First-principles data

KLaTe2 (R-3m, No. 166), -2% uniaxial strain along [1-100]
functional: MACE-MPA-0 (machine-learned potential)
volume: 39.7 Å³ per atom
measured: unstrained KLaTe2 (R-3m): volume = 38.36 Å³/atom (diffraction)

Mg2SO (P4/mmm, No. 123), +0.5% biaxial strain in the (001) plane
functional: BLYP
volume: 14.8 Å³ per atom

rocksalt ZnS (Fm-3m, No. 225)
functional: r2SCAN
volume: 16.2 Å³ per atom
measured: ZnS (10-layer polytype, P63mc): volume = 19.76 Å³/atom (diffraction)

HfOS (F-43m, No. 216)
functional: PBE
volume: 15.8 Å³ per atom

K2AgFeF6 (Fm-3m, No. 225)
functional: LDA+U
remark: not the ground state
volume: 14.6 Å³ per atom

CdHg2Te3 (P3m1)
functional: PBEsol
volume: 34.5 Å³ per atom

B3PAs2 (Imm2, No. 44), +1.6% biaxial strain in the (100) plane
functional: PBEsol+D3(BJ)
volume: 13.0 Å³ per atom

SiO2 (I-4m2, No. 119), -0.75% biaxial strain in the (100) plane
functional: PBEsol
volume: 21.0 Å³ per atom
measured: unstrained SiO2 (P3221): volume = 12.57 Å³/atom (diffraction)

AuAlSn2 (P-3m1, No. 164)
functional: PET-MAD-S 1.6 (machine-learned potential)
volume: 23.1 Å³ per atom

CuFe2Co2Ni7 (P-4m2)
functional: MACE-MPA-0 (machine-learned potential)
volume: 11.2 Å³ per atom

Nb6NiZn (Pm-3, No. 200)
functional: PET-OMat-S (machine-learned potential)
volume: 17.0 Å³ per atom

ordered HgSe0.4Te0.6 (Cm, No. 8)
functional: PBEsol
volume: 32.3 Å³ per atom